First-principles data

According to LDA, tetragonal CO2 (P42/mnm, #136) has an elastic constant C33 of 40.50 GPa, an elastic constant C44 of 19.28 GPa and a Poisson's ratio (Hill average) of 0.301. Measurements on CO2 (Pa-3) find a Poisson's ratio of 0.26 (80 K). At the BLYP level, trigonal SrTaBiO6 (P312, #149) (remark: doubtful) shows a hole mass (harmonic mean over directions) of 5.942 m_e. According to HSE, rhombohedral CsBiSSe (R3m, #160) ((0001) in-plane biaxial strain of +1.6%) has a volume of 32.9 Å³/atom. According to GGA-PBEsol, triclinic CuFeBr2I2 (P1, #1) ((001) in-plane biaxial strain of +2%) has an electron effective mass of 4.08 m_e. At the mTASK level, cubic CdHfF6 (Fm-3m, #225) shows an onset of strong absorption (10 per μm) of 9.797 eV, a reflectance at 589 nm of 1.811 %, a refractive index at 589 nm of 1.311, an extinction coefficient at 589 nm of 0.000, a refractive index at 193 nm of 1.372 and an extinction coefficient at 193 nm of 0.000. According to GGA-PBEsol, rhombohedral Cd2Zn2STe3 (R3m, #160) (in the unit cell of Mg2Zn2STe3) has a shear modulus (Hill average) of 16.95 GPa, a Young's modulus (Hill average) of 45.84 GPa, an elastic constant C11 of 73.70 GPa, an elastic constant C12 of 38.36 GPa, an elastic constant C13 of 37.40 GPa and an elastic constant C33 of 95.02 GPa. According to PET-OMAD-S (machine-learned potential), triclinic Y2SnTe4 (P-1, #2) (P-1 configuration) has a transverse speed of sound in a polycrystal of 1.700 km/s and an elastic Debye temperature of 175.5 K. At the HSE level, Zr2Ta3Cr (R-3m) shows a density of states within about 0.2 eV of the Fermi level of 0.772 states/eV per atom.